Calculated properties

Within r2SCAN, ScTiRe4 (space group F-43m) is found to have a calculated band gap of 0.0 eV.

Within HSE06+D3(BJ), Na₂PtI₄Br₂ (space group P-1, No. 2) is found to have a calculated band gap of 1.7 eV.

In3GaAs3Sb (space group Pm) (on the lattice of In3GaP3Sb) was studied in HSE06, where its calculated band gap equals 0.2 eV.

Within BEEF-vdW, L10 NbIr is found to have a calculated band gap of 0.0 eV. In experiments on NbIr (phase not stated), the band gap is 0 eV (a metal, no gap).

SrCaZn₂Cl₈ (space group I-4, No. 82) (+3.6% shear strain between [001] and [110]) was studied in HSE06, where its calculated band gap equals 5.9 eV.

CsNaSeF6 (space group P312) (-2% biaxial strain in the (0001) plane) was studied in LDA, where its calculated band gap equals 4.5 eV.

Pd₂Cu₂Sn (space group I4mm, No. 107) (on the lattice of Au2Cu2Sn) was studied in vdW-DF-cx (remark: doubtful: it relaxed to a cell whose proportions differ from the given one's by over 8%), where its calculated band gap equals 0.0 eV.

ZrAgAl (space group P-6m2) (+1.5% uniaxial strain along [0001], other dimensions held) was studied in HSE06, where its calculated band gap equals 0.0 eV.

Within rVV10, Al5N4 (space group R-3m) is found to have a calculated band gap of 0.0 eV.

Within HSE12, RbYLuF₇ (space group Amm2, No. 38) is found to have a calculated band gap of 9.4 eV.

K3VO4 (space group I-42m) (+2% biaxial strain in the (001) plane, other dimensions held) was studied in PBEsol, where its calculated band gap equals 3.6 eV.

Within HSE06, Hg7Cu (space group Fmmm) (on the lattice of Ag7Cu) is found to have a calculated band gap of 0.0 eV.

Within HSE06, InGa₂P₂As (space group I-4m2, No. 119) (+3.6% biaxial strain in the (001) plane, other dimensions held) is found to have a calculated band gap of 1.1 eV.

magnesium sulphate (space group I-4, No. 82) was studied in HSE06, where its calculated band gap equals 7.4 eV.

BaAgAuF₆ (space group C2, No. 5) (+6.75% shear strain between [001] and [010]) was studied in vdW-DF3-opt1, where its calculated band gap equals 0.2 eV.

Within evGW@r2SCAN, Rb2PdF2I2 (space group Pmm2) is found to have a calculated band gap of 3.8 eV.

Within HSE06, magnesium telluride (space group Fm-3m, No. 225) is found to have a calculated band gap of 1.0 eV. As measured, MgTe (zincblende, F-43m) has a band gap of 3.4 eV (direct, low temperature).

CdZn3Se4 (space group R3m) (+2.4% biaxial strain in the (11-20) plane, other dimensions held) was studied in r2SCAN-L, where its calculated band gap equals 0.9 eV. Experimentally, CdZn3Se4 (alloy, F-43m) has a band gap of 2.46 eV (film, 15 K, photoluminescence).

Within HSE06, Sc₂RuMg (space group P4/mmm, No. 123) (at 1.5 GPa) is found to have a calculated band gap of 0.0 eV.

boron nitride (space group P-6m2, No. 187) (at 4.5 GPa) was studied in optB86b-vdW, where its calculated band gap equals 4.2 eV. In experiments on BN (P-6m2) at ambient pressure, the optical gap is 6.04 eV (deep-UV cryogenic micro-photoluminescence of the exciton).

γ-TeO2 (space group P212121) was studied in HSE06, where its calculated band gap equals 4.2 eV. In the lab, TeO2 (amorphous) shows an optical gap of 3.37 eV.

delafossite silver indium oxide (space group R-3m, No. 166) (-2.4% uniaxial strain along [1-100]) was studied in GW (G₀W₀@r2SCAN), where its calculated band gap equals 1.7 eV. Experimentally, unstrained AgInO2 (3-layer polytype, R-3m) has a band gap of 2.05 eV (powder, diffuse reflectance).

Within GW (G₀W₀@HSE06), Cd₆Te₅Se (space group Cm, No. 8) is found to have a calculated band gap of 1.6 eV.

Within evGW0@PBEsol, CsRbCd₂P₂ (space group P4mm, No. 99) (on the lattice of CsRbCd2As2) is found to have a calculated band gap of 0.9 eV.

BaAuGa₃ (space group I4mm, No. 107) was studied in HSE06, where its calculated band gap equals 0.0 eV.

Within optB86b-vdW, LuScS2Br2 (space group Pmm2) is found to have a calculated band gap of 2.1 eV.

CaYAgIn (space group F-43m, No. 216) was studied in HSE06, where its calculated band gap equals 0.0 eV.

BaAg₂As₄ (space group Fddd, No. 70) (on the lattice of BaAg2P4) was studied in HSE06, where its calculated band gap equals 0.0 eV.

SbNTe (space group P2₁/c, No. 14) (+2% biaxial strain in the (001) plane) was studied in rVV10, where its calculated band gap equals 0.7 eV.

YZnPO (space group P4/nmm) was studied in evGW0@r2SCAN, where its calculated band gap equals 2.1 eV.

Within HSE06, HfNb₅Pd₂ (space group Immm, No. 71) (+2% biaxial strain in the (100) plane, other dimensions held) is found to have a calculated band gap of 0.0 eV.

Cs₂TlVSe₄ (space group I-42m, No. 121) was studied in PBEsol+U, where its calculated band gap equals 1.8 eV.